Calculated properties

Measurements on unstrained Se (P21/c) find an optical gap of 2.39 eV (10 K, optical transmission). rev-vdW-DF2 gives Se in P21/c (-1.5% biaxial strain in the (001) plane, other dimensions held) a calculated energy band gap of 0.93 eV.
PBE+D3(BJ) predicts that WPtS4 in P-6m2, hexagonal ((0001) in-plane biaxial strain of -1%) has an ε_⊥ (normal to the (0001) plane) of 0.667 %.
GGA-PBEsol gives ScGaO3 in R3c, rhombohedral a density of 5.088 g cm⁻³, an average nearest-neighbor distance ⟨d_NN⟩ of 1.960 Å, a lattice parameter a of 5.173 Å, a lattice parameter c of 13.75 Å and an average distance from the Sc site to its 6 nearest neighbors of 2.114 Å.
HSE gives LuYAl2O6 in Imm2, orthorhombic (with the lattice vectors of LaYAl2O6) a calculated E_g (direct) of 5.990 eV.
MACE-MPA-0 (machine-learned potential) gives Fe2NiB3 in Cmcm, orthorhombic a Hill shear modulus of 135.3 GPa and a VRH Young's modulus of 340.4 GPa.
rigid-ion Morse (force field) predicts that magnesium monoxide has a relative energy E_rel (reference: P42/mnm structure) of -166.4 meV/atom.
vdW-DF-cx gives a 2D form of W2S3Se (remark: doubtful) an electron affinity χ of 3.60 eV.
AM05 gives Hf3ZrN2 in Amm2, orthorhombic (P = 15 GPa) a mean atomic volume of 14.3 Å³ per atom.
HSE06@PBE gives ZrGeSi2O8 in C2/m, monoclinic a calculated energy band gap of 5.16 eV.
GGA-PBE gives M'-type yttrium orthotantalate (Pc starting geometry) a relative energy E_rel (reference: P2/c structure) of 0.00 meV/atom.
GGA-PBEsol gives ZrSn3C4 in P-43m (+1.5% uniaxial strain along [001]) a lowest ω_opt(Γ) (< 0 if imaginary) of 124.9 1/cm and an average electronic part of the relative permittivity of 11.20.
PET-OMat-S+D3(BJ) (machine-learned potential) gives Hf2ZrTiS8 in P2/m (+4.5% uniaxial strain along [010], other dimensions held) a lowest ω_opt(Γ) (< 0 if imaginary) of -95.18 1/cm.
GGA-PBE gives V2TaMoO8 in Cmmm, orthorhombic (uniaxial [100] strain of -2.25%) a first-shell Mo bond distance (max.) of 2.036 Å and a mean lateral strain ε_lat of 0.635 %.
rigid-ion Morse (force field) predicts that normal spinel nickel(II) aluminate has a lowest ω_opt(Γ) (< 0 if imaginary) of 198.5 1/cm.
HSE gives a 2D form of gallium monosulfide a calculated energy band gap of 3.28 eV.
Measurements on H2O (ice, P63/mmc) find an optical gap of 7.4 eV (ultraviolet absorption edge). GW (G0W0 from PBE) predicts that dihydrogen monoxide in P42nm, tetragonal has a calculated energy band gap of 9.01 eV.
GGA-PBE gives Li3La in Fm-3m, cubic an E_f of 0.19 eV/atom.
GGA-PBEsol predicts that PbCdTe2 in P4/mmm, tetragonal has an E_f of -0.28 eV/atom.
r2SCAN+rVV10 predicts that RuNi3Ge3Si in Pm, monoclinic (+2.4% biaxial (001) strain at constant perpendicular cell length) has a mean density of states in a window of roughly ±0.2 eV centred on E_F of 0.274 states/eV per atom.
PET-MAD-S 1.6 (machine-learned potential) predicts that GaAlN2 in P3m1, trigonal (P3m1-type order, 12% pairs of dissimilar atoms) has a mean atomic volume of 10.9 Å³ per atom.
GGA-PBEsol predicts that InYAl2N4 in Pm, monoclinic has an average electron effective mass of 0.20 m_0.
GGA-PBE gives ScMoGa2 in Pmm2, orthorhombic ((001) in-plane biaxial strain of -1%) a mean atomic volume of 17.2 Å³ per atom.
PBE+D3(BJ) gives MgCdZnO3 in P3m1, trigonal an average electron effective mass of 0.21 m_0.
vdW-DF-C09 gives SnGeS2 in P4/mmm, tetragonal a mean atomic volume of 22.2 Å³ per atom.
Experimentally, VN (Fm-3m) has a volume of 8.79 Å³/atom (diffraction). LDA gives rock-salt vanadium(III) nitride a mean atomic volume of 8.3 Å³ per atom.
LDA predicts that sodium ferrate(V) in Pmn21, orthorhombic ((001) in-plane biaxial strain of +0.8%) has a net magnetic moment μ of 0.38 μB per atom.
GGA-PBEsol predicts that MgV2O4 in Cmcm (remark: doubtful: it includes the strain energy of another functional's geometry) has an E_f of -2.41 eV/atom.
r²SCAN gives Pb3CdSe4 in C2/m, monoclinic ((100) in-plane biaxial strain of +1.5%) a first-shell Se bond distance (max.) of 3.232 Å and an ε_⊥ (normal to the (100) plane) of -1.607 %.
GGA-PBE gives RuRhCo8 in P3m1, trigonal a net magnetic moment μ of 1.29 μB per atom.
HSE predicts that hafnium zirconate in P-4m2, tetragonal has a calculated energy band gap of 5.97 eV.
GGA-PBEsol predicts that NbTeF2 in P4/mmm, tetragonal ((001) in-plane biaxial strain of +1.2%) has a lowest ω_opt(Γ) (< 0 if imaginary) of 69.79 1/cm.
GW (G0W0 from PBE) gives Na2SrSnO4 in P-6m2, hexagonal (uniaxially strained by +1.6% along [0001], zero transverse strain) a calculated energy band gap of 1.93 eV.